DFT results

We ran revPBE on potassium orthostannate [P-1] (remark: doubtful: it includes the strain energy of another functional's geometry) and found that its formation energy is -1.39 eV/atom.
We ran SevenNet-l3i5 (machine-learned potential) on HgCd2O3 [Cm] and found that its bulk modulus is 82 GPa.
When ZnNi2O4 spinel is calculated with PET-OMat-S (machine-learned potential), the energy relative to the I41/a structure is 6.15 meV/atom.
When sodium indate [R-3m] ((0001) plane strained biaxially by +2.4%) is calculated with HSE06@PBE, the computed smallest direct gap is 3.156 eV. Experimentally, unstrained NaInO2 (rhombohedral delafossite, R-3m) has a band gap of 3.9 eV (powder, diffuse reflectance spectroscopy).
When Sc2InN3 [P-3m1] (pressurized to 1.5 GPa) is calculated with PET-OMat-S (machine-learned potential), the volume is 11.9 Å³/atom.
We ran PBE on IrCoNiSi6 [I4mm] and found that its density of states within about 0.2 eV of the Fermi level is 0.284 states/eV per atom.
When divanadium nitride [P-3m1] is calculated with PET-OMat-S (machine-learned potential), the lowest optical phonon at the zone centre (negative if imaginary) is 198.7 cm⁻¹.
When a freestanding sheet of cupric selenide is calculated with PBE, the formation energy is -0.05 eV/atom.
When MoRh3 [Pm-3m] (at the lattice parameters of NbRh3) is calculated with PBEsol, the elastic constant C44 is 181.3 GPa, the Poisson's ratio (Hill average) is 0.256, the longitudinal speed of sound in a polycrystal is 6.308 km/s, the transverse speed of sound in a polycrystal is 3.613 km/s and the elastic Debye temperature is 493.3 K.
We ran r²SCAN+rVV10 on Mg4SSeTe2 [Pmm2] and found that its computed band gap is 2.27 eV.
We ran PBE on Al2TaNbO8 [Cm] and found that its lattice constant a is 12.27 Å, its lattice constant b is 3.805 Å, its lattice constant c is 6.525 Å, its density is 5.219 g/cm³, its mean distance to the nearest neighbour is 1.877 Å and its β of the conventional cell is 107.7 °.
When WC-type molybdenum monophosphide (shear strain of +3.38% between the [1-100] and [11-20] directions) is calculated with AM05, the density of states within about 0.2 eV of the Fermi level is 0.380 states/eV per atom, the mean Fermi velocity is 6.358 10⁵ m/s, the energy relative to the unstrained cell is 5.885 meV/atom and the shear stress is 3.938 GPa.
When tantalum trialuminide [P4/mmm] is calculated with PET-OMAD-S (machine-learned potential), the formation energy is -0.11 eV/atom. Measurements on TaAl3 (I4/mmm) find a formation enthalpy of -26.1 kcal/mol (298 K).
We ran PBE on filled skutterudite LaFe4Sb12 and found that its density of states within about 0.4 eV of the Fermi level is 0.359 states/eV per atom and its spin polarisation near the Fermi level is -21.26 %.
When Mn2TeSe2O8 [C2/c] is calculated with PBE+U, the computed gap between filled and empty bands at the mesh's k-points, which can be wider than the band gap (0 if under 0.1 eV) is 3.00 eV.
We ran PBEsol on TaVS2 [R-3m] and found that its formation energy is -0.58 eV/atom.
When ytterbium [Fm-3m] is calculated with r²SCAN+D3(BJ), the density of states within about 0.2 eV of the Fermi level is 0.775 states/eV per atom, the mean Fermi velocity is 3.439 10⁵ m/s and the energy relative to the bcc structure is 2.80 meV/atom.
We ran PBE on monoclinic ZrO2 [P21/c] and found that its computed smallest direct gap is 3.712 eV. In experiments on ZrO2 (P21/c), the smallest direct gap is 5.3 eV (monoclinic, electron energy loss spectroscopy).
We ran GW (G0W0@PBE) on BAl2N3 [P3m1] and found that its computed smallest direct gap is 5.511 eV.
When HfSn2SiO8 [Cmmm] (+3% biaxial strain in the (001) plane) is calculated with PBE, the computed band gap is 1.89 eV.
We ran PBEsol on LiIn [Fd-3m] (remark: without LO-TO splitting) and found that its highest zone-center phonon frequency is 288 cm-1.
We ran PBE+U on Na10EuPb12 [I-43m] and found that its largest spin moment on one atom is 6.750 μB.
We ran PET-OMat-S (machine-learned potential) on Cs2Mg2SbBi [P4mm] and found that its volume is 38.7 Å³/atom.
We ran PET-OMat-S (machine-learned potential) on IrCoNi2Si4 [Pm] and found that its volume is 12.8 Å³/atom.